{"compound": "ZnAl₂Si₂", "space_group": "#12", "method": "r²SCAN", "formation energy from the elements [eV/atom]": 0.05}
{"compound": "OsNbO4", "space_group": "Pca21", "method": "r²SCAN", "calculated band gap [eV]": 0.47}
{"compound": "InRuO₄", "space_group": "#14", "method": "r²SCAN", "V/N [Å³ per atom]": 11.5}
{"compound": "SrPbTc2O6", "space_group": "R32", "method": "HSE", "calculated minimum direct band gap [eV]": 2.77}
{"compound": "Sr₂MnO₄", "space_group": "#139", "lab value": "ordered moment 2.42 μB (K2NiF4 type, for Mn, along c, neutron diffraction)", "method": "r2SCAN+U", "largest local moment [Bohr magnetons]": 2.55, "magnetization [T]": 0.00, "energy of the lowest non-ferromagnetic order relative to the ferromagnetic state [meV per magnetic atom]": -57}
{"compound": "Ca₂ZnIrO₆", "space_group": "#14", "method": "r2SCAN, by a search for non-collinear orders", "net moment μ_net with unconstrained spin directions [μB per formula unit]": 0.00}
{"compound": "PtTiO4", "space_group": "P21/c", "system": "no spin", "method": "r²SCAN", "D_calc [g cm⁻³]": 7.94, "cohesive energy [eV/atom]": 5.58}
{"compound": "scandium(III) telluride (Sc₂Te₃)", "space_group": "#162", "lab value": "Sc2Te3 (Fddd): volume 29.41 Å³/atom (298 K, diffraction)", "method": "r2SCAN+rVV10", "V/N [Å³ per atom]": 29.9}
{"compound": "Cu2ThO4", "space_group": "I41/a", "method": "a test of r2SCAN+U's magnetic order (no splitting calculated)", "remark": "not an altermagnet", "average altermagnetic spin splitting (HSE06) [eV]": 0.000}
{"compound": "YCo₄Al₈", "space_group": "#139", "method": "r²SCAN", "D_calc [g cm⁻³]": 4.88, "energy relative to competing phases [meV per atom]": 49, "cohesive energy [eV/atom]": 4.45, "N(E_F) [per eV per atom]": 0.50}
{"compound": "NaLiGe₂", "space_group": "#122", "system": "spin-restricted", "method": "r²SCAN", "D_calc [g cm⁻³]": 2.63, "cohesive energy [eV/atom]": 2.77}
{"compound": "Nb₃N₂", "space_group": "#12", "method": "GGA-PBEsol", "formation energy from the elements [eV/atom]": -1.15}